When Al (Fm-3m) (at 5 GPa) is calculated with DFT (PBEsol), the electron-phonon coupling constant λ is 0.346 and the mean free path of electrons at 300 K is 27.89 nm. Experiment gives Al (Fm-3m) at ambient pressure an electron–phonon coupling constant of 0.38 (by McMillan's formula, inverted McMillan formula from Tc and the Debye temperature).
When MoPt (Pmma) is calculated with DFT (PBEsol), the electron-phonon coupling constant λ is 0.519 and the mean free path of electrons at 300 K is 5.417 nm.
When B2 CoAl (Pm-3m) is calculated with DFT (PBEsol), the electron-phonon coupling constant λ is 0.063 and the mean free path of electrons at 300 K is 63.99 nm.
When gold (Au) (+1.5% biaxial strain in the (110) plane) is calculated with DFT (r2SCAN), the electron-phonon coupling constant λ is 0.223 and the mean free path of electrons at 300 K is 28.53 nm. In experiments on unstrained Au (Fm-3m), the electron–phonon coupling constant is 0.13 (femtosecond pump-probe reflectivity).
When B2 AgMg (Pm-3m) (+2.4% biaxial strain in the (110) plane) is calculated with DFT (PBEsol), the electron-phonon coupling constant λ is 0.262 and the mean free path of electrons at 300 K is 22.61 nm.
When B1 zirconium monocarbide is calculated with DFT (PBEsol), the electron-phonon coupling constant λ is 0.172 and the mean free path of electrons at 300 K is 22.16 nm.
When Pt2Si (I4/mmm) (+2.25% uniaxial strain along [100]) is calculated with DFT (r2SCAN), the electron-phonon coupling constant λ is 0.284 and the mean free path of electrons at 300 K is 34.59 nm.
We ran DFT (PBEsol) on Au₂Cs (P6/mmm) (remark: doubtful) and found that its electron-phonon coupling constant λ is 0.218.
We ran DFT (PBEsol) on Zn₂Hf (Fd-3m) (on the lattice of HfW2) (remark: doubtful) and found that its electron-phonon coupling constant λ is 0.920 and its mean free path of electrons at 300 K is 1.474 nm.
When MgCu2-type Al₂Sr is calculated with DFT (PBEsol), the electron-phonon coupling constant λ is 0.412 and the mean free path of electrons at 300 K is 7.807 nm.
When α-calcium is calculated with DFT (r2SCAN), the electron-phonon coupling constant λ is 0.125 and the mean free path of electrons at 300 K is 24.55 nm.
When B2 ruthenium aluminide is calculated with DFT (PBEsol), the electron-phonon coupling constant λ is 0.369 and the mean free path of electrons at 300 K is 8.787 nm.
When purple gold (AuAl₂) (Fm-3m) (on the lattice of AuIn2) is calculated with DFT (r2SCAN), the electron-phonon coupling constant λ is 0.847 and the mean free path of electrons at 300 K is 6.969 nm.
When In₃La (Pm-3m) (+1.5% uniaxial strain along [110]) is calculated with DFT (PBEsol), the electron-phonon coupling constant λ is 0.481 and the mean free path of electrons at 300 K is 8.162 nm. As measured, unstrained In3La (Pm-3m) has an electron–phonon coupling constant of 0.44 (by McMillan's formula, from Tc and heat capacity).
We ran DFT (PBEsol) on rock-salt TiN (Fm-3m) (+1% biaxial strain in the (110) plane) and found that its electron-phonon coupling constant λ is 0.700 and its mean free path of electrons at 300 K is 4.057 nm.
When NaCl-type lanthanum monosulfide is calculated with DFT (r2SCAN), the electron-phonon coupling constant λ is 0.421 and the mean free path of electrons at 300 K is 6.526 nm.
We ran DFT (PBEsol) on NbWMoNi (F-43m) (remark: doubtful) and found that its electron-phonon coupling constant λ is 1.318 and its mean free path of electrons at 300 K is 1.179 nm.
We ran DFT (PBEsol) on ZnAu (Pm-3m) (on the lattice of CuZn) and found that its electron-phonon coupling constant λ is 0.258 and its mean free path of electrons at 300 K is 26.30 nm.
We ran DFT (PBEsol) on B2 CuPd (Pm-3m) (at 5 GPa) and found that its electron-phonon coupling constant λ is 0.110 and its mean free path of electrons at 300 K is 28.20 nm.
We ran DFT (PBEsol) on rock-salt tantalum monocarbide (at 15 GPa) and found that its electron-phonon coupling constant λ is 0.675 and its mean free path of electrons at 300 K is 5.738 nm. When TaC (Fm-3m) at ambient pressure is measured, the electron–phonon coupling constant is 0.62.
When indium (In) (I4/mmm) (+1.5% shear strain between [001] and [100]) is calculated with DFT (PBEsol), the electron-phonon coupling constant λ is 0.914 and the mean free path of electrons at 300 K is 9.599 nm. In experiments on unstrained In (I4/mmm), the electron–phonon coupling constant is 0.69 (by McMillan's formula, inverted McMillan formula from Tc and the Debye temperature).
We ran DFT (PBEsol) on hcp zirconium (-1.2% uniaxial strain along [11-20]) (remark: doubtful: the k-mesh, or the interpolation on it, may be too coarse) and found that its electron-phonon coupling constant λ is 0.749. When unstrained Zr (P63/mmc) is measured, the electron–phonon coupling constant is 0.41 (empirical value).
When Zr3Al (Pm-3m) (at 6 GPa) is calculated with DFT (PBEsol), the electron-phonon coupling constant λ is 0.400 and the mean free path of electrons at 300 K is 5.174 nm.
When Ga₂Li₃ (R-3m) (+1.8% shear strain between [0001] and [11-20]) is calculated with DFT (PBEsol), the electron-phonon coupling constant λ is 0.344 and the mean free path of electrons at 300 K is 13.38 nm.
When L12 Al₃Lu is calculated with DFT (PBEsol), the electron-phonon coupling constant λ is 0.250 and the mean free path of electrons at 300 K is 18.63 nm.
When platinum (Pt) is calculated with DFT (r2SCAN), the electron-phonon coupling constant λ is 0.696 and the mean free path of electrons at 300 K is 5.069 nm. In the lab, it shows an electron–phonon coupling constant of 0.6 (empirical, from tunnelling, Tc and specific heat).
When AuCu3-type In₃Y (Pm-3m) (at 8 GPa) is calculated with DFT (PBEsol) (remark: doubtful), the electron-phonon coupling constant λ is 0.378.
We ran DFT (PBEsol) on vanadium (V) (Im-3m) (at 12 GPa) (remark: doubtful) and found that its electron-phonon coupling constant λ is 1.450. When V (Im-3m) at ambient pressure is measured, the electron–phonon coupling constant is 0.6 (empirical, from tunnelling or Tc measurements).
When C15 Zn₂Zr (Fd-3m) (-2% uniaxial strain along [001]) is calculated with DFT (PBEsol) (remark: doubtful: the k-mesh, or the interpolation on it, may be too coarse), the electron-phonon coupling constant λ is 0.723.
When CsCl-type AgSc is calculated with DFT (r2SCAN), the electron-phonon coupling constant λ is 0.378 and the mean free path of electrons at 300 K is 5.372 nm.
When B1 scandium arsenide (at 2 GPa) is calculated with DFT (r2SCAN), the electron-phonon coupling constant λ is 0.099 and the mean free path of electrons at 300 K is 32.57 nm.
We ran DFT (PBEsol) on TaV (Pm-3m) and found that its electron-phonon coupling constant λ is 1.155 and its mean free path of electrons at 300 K is 2.330 nm. When Ta0.5V0.5 (alloy, Im-3m) is measured, the electron–phonon coupling constant is 0.558 (by McMillan's formula, McMillan formula).